Formula  Symmetry  Case  Method  Result  measured
AlFeMn₂  P4mm  -  r2SCAN  volume-specific absorption cross-section σ_abs/V of a small sphere in H₂O (400–700 nm) 14 μm²/μm³; volume-specific absorption cross-section σ_abs/V of a small sphere in H₂O (700–1350 nm) 5.0 μm²/μm³  -
Li2MgTeSe4  Imma  -  r2SCAN  Vzz(Mg) 0.55 ×10²¹ V/m²; asymmetry parameter of the electric field gradient at Mg 0.12; magnitude of the Mg quadrupole coupling constant 2.63 MHz; highest Mg NQR frequency 0.788 MHz; Vzz(Te) -9.46 ×10²¹ V/m²; asymmetry parameter of the electric field gradient at Te 0.17  -
V4MoSe10  R3m  -  r2SCAN+rVV10  basal-plane hole effective mass 1.2 m_e  -
Ga₆CuSb₇Te₈Cl₂₄  P1̄  -  r2SCAN + spin-orbit coupling  r2SCAN Eg w/ SOC 1.02 eV  -
Ag₄Ca₂Sr₃  C2/m  -  r2SCAN  real dielectric function ε1(633 nm) -8.7; Im(ε) at 633 nm 7.3  -
Tl₂TeBr₂Cl₄  I4/m  -  r2SCAN  band gap Eg neglecting spin-orbit coupling (r2SCAN) 2.45 eV  -
MoO₅As  P4/n  -  r2SCAN+U+rVV10  nearest-neighbour As–O distance 1.68 Å; nearest-neighbour Mo–O distance 1.69 Å  -
NbCe₃O₄S₃  Pbam  -  r2SCAN  mass density 5.66 g/cm3  -
ZrHfON₂  I4mm  -  r2SCAN shifted to the HSE06 gap  E_onset (direct absorption, α = 1/μm) 3.19 eV; calculated absorption edge offset above Eg 0.35 eV; E_onset (direct absorption, α = 10/μm) 3.51 eV; α at 589 nm (direct transitions only) 0.00 per μm; ideal solar cell efficiency for a 0.5 μm thick absorber with direct absorption only 2.5 %  -
Ru₂WMg  Fm3̄m  -  r2SCAN  reflectance at 450 nm 64 %; reflectance at 550 nm 59 %; reflectance at 633 nm 57 %; reflectance at 650 nm 57 %  -
SnLa₄Te₂Se  P2/m  -  r2SCAN+rVV10  calculated band gap with SOC 0.00 eV  -
VCoTe₂  P2₁/c  -  r2SCAN+rVV10  calculated VBM–CBM gap 0.00 eV  -
AgK₂P  Cmcm  -  r2SCAN+rVV10  average volume per atom 27.4 Å3/atom  volume = 28.14 Å³/atom (diffraction)
Mo₄Cu₃O₁₂  R3̄  -  r2SCAN+U  m(Cu) -0.52 μB  -
PtCoFe₄Si₂  P4̄m2  -  r2SCAN  formation energy from the elements -0.33 eV atom⁻¹  -
C-type chromium metaphosphate  Cc  -  r2SCAN+U  nearest-neighbour P–O distance 1.48 Å; nearest-neighbour Cr–O distance 1.94 Å  -
Sc2PdAl3  P63/mmc  -  r2SCAN  average Bader volume of Sc 12.4 Å3; average Bader volume of Pd 30.5 Å3; average Bader volume of Al 16.5 Å3  -
ScLa₃P₅  P6₃/mcm  -  r2SCAN  reflection dip wavelength λ_dip 480 nm; reflectivity at the dip wavelength 36 %  -
sodium manganese silicate (Na₂MnSiO₄)  Pc  -  r2SCAN+U  K/G 2.63; longitudinal wave speed cL 6.22 km/s; S-wave velocity VS 3.12 km/s; average speed of sound 3.50 km/s; Debye temperature 443 K; minimum lattice thermal conductivity 1.2 W/(m·K)  -
NbMnSr₂O₆  I4/m  -  r2SCAN+U  Vzz(Sr) -3.75 ×10²¹ V/m²; asymmetry parameter of the electric field gradient at Sr 0.00; magnitude of the Sr quadrupole coupling constant 27.7 MHz; highest Sr NQR frequency 4.61 MHz; Vzz(Mn) 6.58 ×10²¹ V/m²; asymmetry parameter of the electric field gradient at Mn 0.01  -
Zn₈La₃  Immm  -  r2SCAN  shear modulus 25.2 GPa; Young modulus 66.9 GPa; Poisson's ratio 0.33; mass density 6.54 g/cm3; bulk modulus 64.8 GPa; universal elastic anisotropy (AU) 0.42  -
PSeCl9  Ima2  -  r2SCAN+rVV10  average Bader charge of P 2.95 e; average Bader charge of Se 1.30 e; average Bader charge of Cl -0.47 e  -
GaZn₂AgSc₄  R3̄m  -  r2SCAN  interband ε2 averaged over 800–2500 nm 15  -
BiHgEuK  F4̄3m  -  HSE06  calculated VBM–CBM gap 0.95 eV  -
CrAgGeSe₃  Cmcm  -  r2SCAN  formation energy from the elements -0.41 eV atom⁻¹  -
CrMnTl₂Br₆  I4/m  -  HSE06  max abs(m) in Mn atomic spheres 4.52 μB; max abs(m) in Cr atomic spheres 3.58 μB  -
Ga₄PtSr  Cmcm  -  r2SCAN  per-atom electron population of the occupied Pt(5d) states 9.0; barycentre of the filled part of the Pt 5d band referenced to the Fermi energy -3.96 eV; per-atom electron population of the occupied Ga(4s) states 1.2; barycentre of the filled part of the Ga 4s band referenced to the Fermi energy -6.04 eV; per-atom electron population of the occupied Ga(4p) states 2.1; barycentre of the filled part of the Ga 4p band referenced to the Fermi energy -3.15 eV  -
Y6AuZn2  Immm  -  r2SCAN  interband ε2 at 0.5 eV 68; interband ε2 at 0.75 eV 44; interband ε2 at 1 eV 32; interband ε2 at 1.25 eV 31; interband ε2 at 1.5 eV 26; interband ε2 at 2 eV 16  -
Sn₃NiCa₂  Fmmm  Mössbauer hyperfine parameters of 119Sn  r2SCAN  average Mössbauer isomer shift (IS) referenced to CaSnO₃ or SnO₂ 1.93 mm/s  -
PaBaNaO₄  Imma  -  r2SCAN shifted to the HSE06 gap  n∞ 1.83; electronic dielectric constant 3.33; index of refraction n for 589 nm light 1.86; Δn (long-wavelength limit) 0.134; birefringence Δn at 589 nm 0.142; Abbe no. 37  -
UBeRbS₄  P2₁/m  -  r2SCAN shifted to the HSE06 gap  refractive index n for 589 nm light polarised almost normal to the a–b plane 2.62; RI at 589 nm (vibration direction 8° from a) 2.93; n (λ = 589 nm, E at 6° to b) 3.28  -
Sc2Co5GaSi2  P4/mbm  -  r2SCAN  per-atom electron population of the occupied Sc(3d) states 1.9; barycentre of the filled part of the Sc 3d band referenced to the Fermi energy -2.36 eV; per-atom electron population of the occupied Co(3d) states 7.9; barycentre of the filled part of the Co 3d band referenced to the Fermi energy -2.23 eV; per-atom electron population of the occupied Ga(4s) states 1.2; barycentre of the filled part of the Ga 4s band referenced to the Fermi energy -7.17 eV  -